Simulation summary

Crystal  Space group  Theory  Remark  Result  observed
CuCrO₂ (copper chromium oxide)  R3̄m, #166  r²SCAN+U  -  bulk modulus B 174 GPa  bulk modulus = 156.7 GPa (powder, high-pressure X-ray diffraction)
Hg₃Se₂Br₂  C2/m, #12  HSE06  -  mean atomic volume 31.8 Å³/atom  volume = 28.79 Å³/atom (diffraction)
Li2SiO3  Cmc21  PBE  -  a-axis lattice constant 9.447 Å; unit-cell parameter b 5.432 Å; lattice parameter c 4.731 Å  a = 9.36, b = 5.395, c = 4.675 Å (diffraction, on the paper's own axes)
RbClO₃  R3m, #160  revPBE  it relaxed far from the starting structure  calculated smallest direct gap 5.57 eV  -
GaCl₃ (gallium chloride)  C2/m, #12  rev-vdW-DF2  -  enthalpy of formation -1.22 eV atom⁻¹  formation enthalpy = -525 kJ/mol (298 K, thermochemical tables)
NaCl-type NaH  -  r²SCAN+D4  -  mean atomic volume 13.7 Å³/atom  volume = 14.53 Å³/atom (diffraction)
gamma′-Ni₃Al  Pm3̄m, #221  RPBE  -  enthalpy of formation -0.42 eV atom⁻¹  formation enthalpy = -36.6 kcal/mol (L1_2)
scheelite-type BaWO₄  -  PBE+U  the highest of several in any direction  zone-centre longitudinal optic mode frequency 867 cm^-1  -
fluorite CaF₂  -  HSE06+D3  -  bulk modulus B 89 GPa  bulk modulus = 83 GPa (fluorite)
L21 Fe₂VSn  -  B3LYP  -  a-axis lattice constant 6.155 Å  a = 5.959 Å (diffraction)
β-Bi₂Mo₂O₉  -  HSE06+D3  D3 may have made this false  a-axis lattice constant 11.760 Å; unit-cell parameter b 10.718 Å; lattice parameter c 16.666 Å; interaxial angle β 134.68 °  -
perovskite RbCoF₃  -  HSE06  -  a-axis lattice constant 4.144 Å  a = 4.127 Å (cubic perovskite)
Pb₄(BO₃)₂(SO₄)  P2₁/c, #14  RPBE  -  enthalpy of formation -1.55 eV atom⁻¹  -
C15 ZrFe2  Fd-3m  LAK  -  enthalpy of formation -0.13 eV atom⁻¹  formation enthalpy = -75 kJ/mol
GdAg2  I4/mmm  r²SCAN+rVV10  -  enthalpy of formation -0.25 eV atom⁻¹  -
CsCdInTe3  C2/c  optB86b-vdW  -  mean atomic volume 40.3 Å³/atom  volume = 39.58 Å³/atom (293 K, diffraction)
demicheleite-(I) (BiSI)  Pnma, #62  revPBE  it relaxed far from the starting structure  mean atomic volume 52.6 Å³/atom  volume = 29.62 Å³/atom (diffraction)
AlB2-type TiB₂  -  r²SCAN+D3  -  mean atomic volume 8.4 Å³/atom  volume = 8.59 Å³/atom (diffraction)
orthorhombic Ni₂Si  -  PBE+D3  -  a-axis lattice constant 4.918 Å; unit-cell parameter b 3.701 Å; lattice parameter c 7.008 Å  a = 5.001, b = 3.727, c = 7.054 Å (powder, Guinier X-ray diffraction, on the paper's own axes)
TiRh  P4/mmm  HSE06  -  enthalpy of formation -0.89 eV atom⁻¹  TiRh (phase not stated): formation enthalpy = -143 kJ/mol (calorimetry at 1400 K, high-temperature mixing calorimetry)
rutile SnO₂  -  PBE+D3  without LO-TO splitting  ω_max(Γ) 726 cm^-1  highest zone-centre phonon = 773 cm⁻¹ (rutile (cassiterite), Raman)
2H-MoSe₂  P6₃/mmc, #194  r²SCAN+rVV10  -  elastic stiffness c33 48.0 GPa; elastic stiffness c44 15.5 GPa; elastic stiffness c66 69.7 GPa  C33 = 54.9 GPa (femtosecond pump-probe), C44 = 17.75 GPa (Raman spectroscopy), C66 = 71 GPa (single crystal, micro-Brillouin light scattering)
ZnCr2O4  Fd-3m  PBEsol+U, on the crystal relaxed again in that  the highest polar mode's  frequency of the q = 0 transverse optical mode 606 cm^-1  -
post-perovskite CaPtO₃  -  r²SCAN+D4  -  elastic stiffness c33 341 GPa; elastic stiffness c44 73.9 GPa; elastic stiffness c66 96.9 GPa  -